1. Bi2GeTe4 [R-3m], scheme: MBD-FI, parts: layers: PBE+MBD-FI PBE+MBD-FI volume per atom 32.28 Å^3/atom, exfoliation energy per unit area at the PBE+MBD-FI level 17.3 meV Å⁻² [observed: volume = 29.61 Å³/atom (diffraction)]